First-principles data

[optB88-vdW] delafossite CuGaO2 (remark: without LO-TO splitting): highest zone-center phonon frequency = 686 cm-1; vs experimental value: highest zone-centre phonon 729 cm⁻¹ (rhombohedral delafossite, Raman spectroscopy)
[revTPSS] cubic ZnTe (remark: without LO-TO splitting): highest zone-center phonon frequency = 173 cm-1; vs experimental value: highest zone-centre phonon 177 cm⁻¹ (zinc blende, single crystal, 300 K, off-resonance Raman)
[revTPSS] cubic SrTiO3 (space group Pm-3m) (remark: without LO-TO splitting): highest zone-center phonon frequency = 533 cm-1; vs experimental value: highest zone-centre phonon 546 cm⁻¹ (cubic perovskite, earlier experimental reports)
[BLYP] Li2GeO3 (space group Cmc21) (remark: without LO-TO splitting): highest zone-center phonon frequency = 745 cm-1
[SCAN] galena (PbS) (space group Fm-3m) (remark: without LO-TO splitting): highest zone-center phonon frequency = 32 cm-1; vs experimental value: highest zone-centre phonon 65 cm⁻¹ (at 300 K)
[HSE06+D3] ZnCo2O4 (space group Fd-3m) (remark: without LO-TO splitting): highest zone-center phonon frequency = 766 cm-1; vs experimental value: ZnCo2O4 (Fd-3m): highest zone-centre phonon 717.8 cm⁻¹ (film, resonance Raman)
[PET-OMat, harmonic, on a structure that the potential relaxed and DFT didn't] rock-salt SrSe (remark: without LO-TO splitting): highest zone-center phonon frequency = 127 cm-1; vs experimental value: zone-centre TO phonon 141 cm⁻¹
[B3LYP] Cr2O3 (space group R-3c) (remark: without LO-TO splitting): highest zone-center phonon frequency = 679 cm-1
[revPBE+D3] scheelite-type BaWO4 (space group I41/a) (remark: without LO-TO splitting): highest zone-center phonon frequency = 909 cm-1; vs experimental value: highest zone-centre phonon 926 cm⁻¹ (scheelite, single crystal, 300 K, Raman scattering)
[revPBE] Li2ZrF6 (space group P-31m) (remark: without LO-TO splitting): highest zone-center phonon frequency = 541 cm-1
[HSE06+D3] alpha-CsCl (space group Pm-3m) (remark: without LO-TO splitting): highest zone-center phonon frequency = 102 cm-1; vs experimental value: CsCl (Pm-3m): highest zone-centre phonon 101 cm⁻¹ (film, far-infrared transmission)
[vdW-DF2] spinel ZnGa2O4 (space group Fd-3m) (remark: without LO-TO splitting): highest zone-center phonon frequency = 629 cm-1; vs experimental value: highest zone-centre phonon 714 cm⁻¹ (Raman)
[rVV10] trippkeite (CuAs2O4) (remark: without LO-TO splitting): highest zone-center phonon frequency = 704 cm-1; vs experimental value: highest zone-centre phonon 806.4 cm⁻¹ (tetragonal trippkeite (schafarzikite type), 295 K, Raman spectroscopy)
[revPBE+D3] beta-Ag2MoO4 (remark: D3 may have made this false; without LO-TO splitting): highest zone-center phonon frequency = 843 cm-1; vs experimental value: highest zone-centre phonon 872 cm⁻¹ (powder, 295 K, micro-Raman)
[GGA-PBEsol] rock-salt YbTe (remark: without LO-TO splitting): highest zone-center phonon frequency = 125 cm-1; vs experimental value: zone-centre TO phonon 98 cm⁻¹ (IR)
[RPBE] SrFe2As2 (space group I4/mmm) (remark: without LO-TO splitting): highest zone-center phonon frequency = 257 cm-1; vs experimental value: highest zone-centre phonon 264 cm⁻¹ (tetragonal ThCr2Si2 type, 300 K, polarized Raman scattering)
[vdW-DF-cx] ZnWO4 (space group P2/c) (remark: without LO-TO splitting): highest zone-center phonon frequency = 881 cm-1; vs experimental value: highest zone-centre phonon 906 cm⁻¹ (Raman spectroscopy)
[AM05] rock-salt BaSe (remark: without LO-TO splitting): highest zone-center phonon frequency = 101 cm-1; vs experimental value: highest zone-centre phonon 100 cm⁻¹ (infrared reflection TO mode)
[r²SCAN+U] TbMnO3 (space group Pnma) (remark: without LO-TO splitting): highest zone-center phonon frequency = 625 cm-1; vs experimental value: highest zone-centre phonon 644.4 cm⁻¹ (orthorhombic perovskite, single crystal, 300 K, far-infrared reflectivity)
[r²SCAN+D3] EuF2 (space group Fm-3m) (remark: without LO-TO splitting): highest zone-center phonon frequency = 292 cm-1
[vdW-DF2] α-Mn3O4 (remark: without LO-TO splitting): highest zone-center phonon frequency = 569 cm-1; vs experimental value: highest zone-centre phonon 660 cm⁻¹ (tetragonal spinel, single crystal, 300 K, Raman scattering)
[r²SCAN+rVV10] B1 PbSe (remark: without LO-TO splitting): highest zone-center phonon frequency = 44 cm-1; vs experimental value: zone-centre TO phonon 44 cm⁻¹ (300 K)
[revPBE+D3] zinc-blende CdTe (remark: without LO-TO splitting): highest zone-center phonon frequency = 145 cm-1; vs experimental value: highest zone-centre phonon 141 cm⁻¹ (Raman scattering)
[MS2] B1 NaCl (remark: without LO-TO splitting): highest zone-center phonon frequency = 165 cm-1; vs experimental value: NaCl (Fm-3m): highest zone-centre phonon 164 cm⁻¹ (film, far-infrared transmission)